Compound  Space group  Case  Theory  Remark  Result  experimental value
Cu2Hf3Ir3Sb3Sc2Sn2  Imm2  (0 5 1) surface  DFT (r2SCAN)  may be polar  surface energy per unit area 1.7 J/m2  -
MoSeTe  P2_1/c  -  rev-vdW-DF2  -  interlayer sliding barrier 0.70 meV/Å²; energy barrier for interlayer sliding at the more resistant gap if two exist 0.70 meV/Å²  -
Be3N3Ta  P-6m2  -  DFT (r2SCAN)  -  net spin moment 0.0 μB per atom  -
Cs2H2SSe  P4_2/m  (1 1 0) surface  r2SCAN+rVV10  -  surface energy per unit area 0.2 J/m2  -
NiO3Sr  P6_3cm  -  r2SCAN+U  -  ρ 5.36 g/cm³; energy above the lowest-energy combination of other phases -49 meV atom⁻¹  -
BaO6SrTi2  R3m  -  hybrid DFT (HSE06)  -  calculated minimum vertical gap between the valence and conduction bands 3.73 eV; calculated fundamental gap including spin–orbit effects 3.72 eV  Ba0.5Sr0.5TiO3 (alloy, Pm-3m): optical gap 3.2 eV (film, spin-coated at 8000 rpm on Si, annealed at 850 C, Tauc plot from reflectance); BaO6SrTi2 (alloy, Pm-3m): smallest direct gap 3.96 eV (film, optical transmittance)
CsUO3  Pm-3m  -  DFT (r2SCAN)  -  ρ 8.24 g/cm³; energy above the lowest-energy combination of other phases -12 meV atom⁻¹; cohesive energy Ec 6.04 eV atom⁻¹  -
L21 Co2SiTi  -  -  DFT (r2SCAN)  -  ρ 6.91 g/cm³; energy above the lowest-energy combination of other phases -99 meV atom⁻¹; cohesive energy Ec 5.37 eV atom⁻¹; density of states at the Fermi energy 0.20 per eV per atom  -
α-quartz GeO2  -  -  r2SCAN+U+rVV10  -  ρ 4.39 g/cm³  density 4.228 g/cm³ (α-quartz type, 298 K)
Te3Y2  R-3m  -  r2SCAN+D4  -  compression modulus 24 GPa  -
Cs17Pr18AuS36  P3m1  -  HSEsol  4f moments left out  net spin moment 0.0 μB per atom  -
FeIr3  P63/mmc  -  DFT (r2SCAN)  -  net spin moment 0.0 μB per atom  -
Rb2Mg2SbAs  P4mm  -  DFT (r2SCAN)  -  compression modulus 24 GPa  -
Al7Cu24Ti  Fm-3m  -  DFT (r2SCAN)  -  formation energy from the elements -0.1 eV atom⁻¹  -
InZr2  P6_3/mmc  interstitial O (O_{i})  DFT (r2SCAN)  -  Eb of one added O atom 4.16 eV; effective volume of one added oxygen atom 8.6 Å^3; net spin moment change of the simulation cell after inserting one oxygen atom 0.00 μ_B  -
Ag2GaInSe2Te2  C2  -  r2SCAN+rVV10  -  net spin moment 0.0 μB per atom  -